Simulation summary

| crystal | space group | case | method | remark | result | experiment |
|---|---|---|---|---|---|---|
| NiPt₂ | I4/mmm, no. 139 | - | PET-OMat-S (machine-learned potential) | - | lowest zone-center optical phonon frequency (negative if imaginary) 94.03 cm-1 | - |
| ZnSiN₂ | R-3m, no. 166 | -0.5% uniaxial strain along [11-20] | LDA | - | strain energy 0.338 meV per atom; axial stress under uniaxial loading (tensile positive) -2.638 GPa | - |
| ordered Sn₀.₅Si₀.₁₂₅Ge₀.₃₇₅ | Cm, no. 8 | - | SevenNet-0+D3(BJ) (machine-learned potential) | - | atomic volume 28.4 Å³ per atom | - |
| Ir₂NiGa | P4/mmm, no. 123 | - | PBEsol | - | lowest zone-center optical phonon frequency (negative if imaginary) 67.05 cm-1 | - |
| La2CuAl3 | Cm | - | PBEsol | - | calculated electronic band gap 0.00 eV | - |
| ScAu₄Sn | P6/mmm, no. 191 | - | PET-OMat-S (machine-learned potential) | - | lowest zone-center optical phonon frequency (negative if imaginary) 18.78 cm-1 | - |
| ordered Hg₀.₄Zn₀.₆Se₀.₈Te₀.₂ | R3m, no. 160 | at 6 GPa | r²SCAN | without LO-TO splitting | highest phonon wavenumber at q = 0 (without LO–TO splitting) 260 cm-1 | - |
| NbZrN | P4/nmm, no. 129 | - | SevenNet-l3i5 (machine-learned potential) | - | VRH shear modulus G 68.15 GPa; aggregate Young's modulus Y (VRH) 171.2 GPa; single-crystal elastic constant C11 255.4 GPa; single-crystal elastic constant C12 134.3 GPa; single-crystal elastic constant C13 46.61 GPa; single-crystal elastic constant C33 156.1 GPa | - |
| ordered Sc₀.₅Al₀.₂₅Ga₀.₂₅N | R3m, no. 160 | - | LDA | - | atomic volume 9.8 Å³ per atom | - |
| MoRuNiAl | F-43m | - | PBEsol | without LO-TO splitting | highest phonon wavenumber at q = 0 (without LO–TO splitting) 310 cm-1 | - |
| CrSn4 | Im-3m | on the lattice of CrAl4 | MACE-MPA-0 (machine-learned potential) | - | lowest zone-center optical phonon frequency (negative if imaginary) -62.26 cm-1 | - |
| Sc2B | R-3m | on the lattice of Y2B | SOGGA | - | electronic density of states near the Fermi level (within about 0.2 eV) 1.003 states/eV per atom; average electron speed at the Fermi level 2.009 10⁵ m/s | - |
| ZrCuIn | P6₃mc, no. 186 | - | SevenNet-l3i5 (machine-learned potential) | doubtful: it relaxed to a cell whose proportions differ from the given one's by over 8% | VRH shear modulus G 23.58 GPa; aggregate Young's modulus Y (VRH) 65.65 GPa; single-crystal elastic constant C11 141.9 GPa; single-crystal elastic constant C12 92.73 GPa; single-crystal elastic constant C13 92.37 GPa; single-crystal elastic constant C33 100.5 GPa | - |
| InPdAu₆ | I4/mmm, no. 139 | - | PBEsol | - | compression modulus 164 GPa | - |
| Sr₂Ca₂Mg₂P₂BiSb | Cm, no. 8 | - | r²SCAN | - | mean Sb–neighbor distance (8 nearest neighbors) 3.203 Å; mean Bi–neighbor distance (8 nearest neighbors) 3.234 Å | - |
| CsK2OCl | P4/mbm | - | PBEsol | - | compression modulus 20 GPa | - |
| zircon-type LuVO₄ | - | +1.6% biaxial strain in the (001) plane | SevenNet-0+D3(BJ) (machine-learned potential) | - | atomic volume 13.1 Å³ per atom | unstrained LuVO4 (I41/amd): volume 12.80 Å³/atom (298 K, diffraction) |
| ordered Ba₀.₅Ca₀.₅Sr₂InO | I4/mmm, no. 139 | - | r²SCAN | doubtful: the cell and its end members may not have kept one structure | mixing energy relative to BaSr₂InO and CaSr₂InO in the P4/mmm structure 12.83 meV per atom | - |
| CaIn2Te4 | I-4 | - | PBEsol | without LO-TO splitting | highest phonon wavenumber at q = 0 (without LO–TO splitting) 178 cm-1 | - |
| Ca5Te3SSe | Cm | on the lattice of Sr5Te3SSe | SevenNet-0 (machine-learned potential) | - | lowest zone-center optical phonon frequency (negative if imaginary) 16.50 cm-1 | - |
| Ca3VO4 | P2/c | - | PBEsol+DMFT | - | largest lasting magnetic moment of any d shell in the paramagnetic regime 2.930 Bohr magnetons; max. d-shell μ_inst 3.001 Bohr magnetons | - |
| orthorhombic MgSiN₂ | - | -2.4% uniaxial strain along [100] | PBEsol | without LO-TO splitting | highest phonon wavenumber at q = 0 (without LO–TO splitting) 950 cm-1 | unstrained MgSiN2 (wurtzite-derived orthorhombic, Pna21): highest zone-centre phonon 1026 cm⁻¹ (powder, Raman) |
| ordered ScAuSn₀.₇₅Ge₀.₂₅ | P-43m, no. 215 | - | r²SCAN | doubtful: the gap is so narrow that the bands may be inverted | harmonic mean of the directional hole effective masses 0.287 m₀ | - |
| MgIn2Se4 | I-42m | - | r²SCAN | - | atomic volume 28.7 Å³ per atom | - |
| ordered Na₀.₈Cs₀.₂I | Immm, no. 71 | - | PBEsol | - | harmonic mean of the directional hole effective masses 1.020 m₀ | - |
| ordered Si₀.₂₅Sn₀.₇₅O₂ | C2/m, no. 12 | - | HSE06 | - | calculated electronic band gap 3.20 eV | - |
| Mg2Hg4SeS5 | Cm | - | HLE17 | - | calculated electronic band gap 1.48 eV | - |
| SrVO₂ | R-3m, no. 166 | on the lattice of CaVO2 | r²SCAN | - | average nearest-neighbor distance 2.207 Å; average distance from the Sr site to its 6 nearest neighbors 2.420 Å | - |
| AgCu₂AsTe₄ | I-42m, no. 121 | - | TASK | - | electronic density of states near the Fermi level (within about 0.2 eV) 0.152 states/eV per atom | - |
| La₂CN₂O₂ | P-3m1, no. 164 | - | SevenNet-0 (machine-learned potential) | - | compression modulus 101 GPa | - |
| K₄CdAs₂ | R-3m, no. 166 | - | PET-MAD-S 1.6 (machine-learned potential) | - | atomic volume 38.4 Å³ per atom | volume 38.42 Å³/atom (diffraction) |
| Ti₃Rh₂Pd | P4/mmm, no. 123 | - | LDA | doubtful: it includes the strain energy of another functional's geometry | heat of formation -0.66 eV/atom | - |